Computed values

With a learned potential, which relaxed it where DFT didn't, we obtain for Mo2N3 in Immm a MLIP-relaxed volume of 10.54 Å³ per atom, a formation energy after relaxation with a machine-learned potential only of -0.140 eV per atom and a ML-potential energy above competing phases at the potential's own optimised structure of 263 meV per atom.

With r2SCAN, we obtain for K7NaSc8Cl16F16 in No. 42 an elastic shear modulus of 19 GPa and a modulus of elasticity of 45 GPa.

Calculations on In2O(PO4) in P-1 with HSE06 yield a calculated band gap of 3.45 eV.

Calculations on the monoclinic Fe$_{2}$SbTe$_{3}$ (110) surface in Pm, No. 6 with RPBE yield a RPBE ΔE$_{ads}$(*H) of 0.04 eV, a RPBE ΔE$_{ads}$(*O) of 1.23 eV and a ΔE_H* − ΔE_O* (RPBE) of -1.19 eV.

With vdW-DF3-opt2, we obtain for monoclinic ThTe$_{2}$I$_{2}$ in C2/m, No. 12 a ΔE$_{f}$ of -0.99 eV per atom.

Calculations on a H interstitial defect (H$_{i}$) in hexagonal TbAl$_{2}$ in P6/mmm, No. 191 with r2SCAN (remark: 4f moments left out) yield a single-atom hydrogen binding energy in the host of 0.17 eV, a V(host + one H atom) − V(host) of 0.3 Å3 and a ΔM$_{tot}$ of the cell on adding one H atom of 0.00 μ_B.

With r2SCAN, we obtain for Re3Pd in P63/mmc (no spin) a mass per unit volume of 18.96 g cm⁻³, a cohesion energy of 6.74 eV per atom and a N(E$_{F}$) of 0.347 per eV per atom.

With our DFT code (PBEsol), we obtain for HfO2: monoclinic HfO2 with 1 O and 1 H added, in charge state +1, structure 36fac0 a relative energy (starting structure = 0) of 0.00 eV.

Calculations on WS$_{2}$ doped to 10^20.7 cm⁻³ with niobium and grown at 1100 °C with the anion chemical potential a fraction 0.7 of the way from the anion-poor to the anion-rich limit with HSE06 defect energies with mass action yield a log₁₀ of the free-hole density n$_{h}$ in cm⁻³ of 20.70 and a supersaturation (μ − μ$_{sat}$) of 0.0769 eV.

Calculations on BiCl3 in Cmcm with r2SCAN yield a mass per unit volume of 4.96 g cm⁻³, an E$_{hull}$ (compound itself excluded from the hull) of 10 meV per atom and a cohesion energy of 2.68 eV per atom. Measurements on BiCl3 (Pna21) find a density of 4.75 g/cm³ (printed as specific gravity). Measurements on BiCl3 (phase not stated) find a cohesive energy of 2.47 eV per atom (heats of formation).

Calculations on PrNiGe2 in Cmcm with r2SCAN (remark: 4f moments left out) yield a magnetic moment of 0.00 μB/atom. As measured, PrNiGe2 (Cmcm) has a saturation moment per atom of 0.6375 μB (along b, 5 K, SQUID magnetometry at 5 T along the easy b axis).

With r2SCAN, we obtain for orthorhombic PON in P222$_{1}$, No. 17 a ΔE$_{f}$ of -1.27 eV per atom. In the lab, PON (alloy, I-42d) shows a formation enthalpy of -371.7 kJ/mol, or -1.284 eV/atom (298 K, high-temperature solution calorimetry in sodium molybdate melt).

With r2SCAN, we obtain for HfHg2B in P-3m1 a ΔE$_{f}$ of -0.40 eV per atom.

With HSE06, we obtain for cubic Ag$_{3}$TaTe$_{4}$ in P$\bar{4}$3m, No. 215 a calculated band gap of 1.90 eV.

Calculations on hexagonal LaRh in P6$_{3}$/mmc, No. 194 with PBE yield a V/N of 25.1 Å³ per atom.

Calculations on hexagonal CsCdBr$_{3}$ in P6$_{3}$/mmc, No. 194 with r2SCAN+rVV10 yield a magnetic moment of 0.00 μB/atom.

Calculations on AlSb–GaSb alloy (4% GaSb) doped with Zn to 10^18.35 cm⁻³, grown at 450 °C, anion share 0.5 and a hydrogen partial pressure of 10^−3 bar, with a post-growth anneal at 350 °C with VASP (PBEsol) (remark: an upper limit) yield a log₁₀ of the concentration of compensating charges in cm⁻³ of 12.

Calculations on tetragonal LiBa$_{2}$YSi$_{2}$ in P$\bar{4}$m2, No. 115 with r2SCAN+rVV10 yield a magnetic moment of 0.00 μB/atom.

Calculations on ScCuSn in P63mc with r2SCAN yield a mass per unit volume of 6.59 g cm⁻³, an E$_{hull}$ (compound itself excluded from the hull) of 18 meV per atom, a cohesion energy of 4.32 eV per atom and a N(E$_{F}$) of 0.15 per eV per atom.

Calculations on rhombohedral BaCd$_{2}$TeO$_{6}$ in R3, No. 146 with r2SCAN+rVV10 yield a calculated band gap of 1.54 eV.

Calculations on the (0001) surface of KNdBe4P4 in P-3m1 with r2SCAN yield an electron work function of 1.29 eV.

Calculations on hexagonal ThAgAu$_{2}$ in P6$_{3}$/mmc, No. 194 with r2SCAN yield a V/N of 22.2 Å³ per atom.

With HSE06, we obtain for orthorhombic Y$_{3}$BiO$_{4}$I$_{4}$ in Pmm2, No. 25 a Heyd–Scuseria–Ernzerhof (HSE06) energy gap E$_{g}$ of 3.87 eV.

With r2SCAN+rVV10, we obtain for the monoclinic CoSbSe (100) surface in P2$_{1}$/c, No. 14 (non-spin-polarized) a surface formation energy of 0.78 J/m².

With r2SCAN+rVV10, we obtain for AcAlN2 in P21/c a magnetic moment of 0.00 μB/atom.

With r2SCAN, we obtain for monoclinic Sr$_{3}$H$_{2}$(BH$_{4}$)$_{2}$F$_{2}$ in C2/m, No. 12 a magnetic moment of 0.00 μB/atom.

With r2SCAN+rVV10, we obtain for the tetragonal LiOsP (001) surface in P4/nmm, No. 129 (another termination) a surface formation energy of 1.39 J/m².

Calculations on inverse perovskite Ba3PbO in Pm-3m with r2SCAN yield a magnetic moment of 0.00 μB/atom.

With r2SCAN, we obtain for tetragonal NaGdO$_{2}$ in I4$_{1}$/amd, No. 141 a ΔE$_{f}$ of -2.95 eV per atom.

With r2SCAN, we obtain for the hexagonal BaCu$_{2}$ (10$\bar{1}$2) surface in P6/mmm, No. 191 a surface formation energy of 0.75 J/m².

Calculations on CuI doped to 10^15 cm⁻³ with selenium and grown at 250 °C with the anion chemical potential a fraction 0.85 of the way from the anion-poor to the anion-rich limit with HSE (33% exact exchange) defect energies in mass action yield a log₁₀ of the free-hole density n$_{h}$ in cm⁻³ of 20.30 and a supersaturation (μ − μ$_{sat}$) of 0.124 eV.

With r2SCAN+rVV10, we obtain for ThHgSn4 in P4/mmm a magnetic moment of 0.00 μB/atom.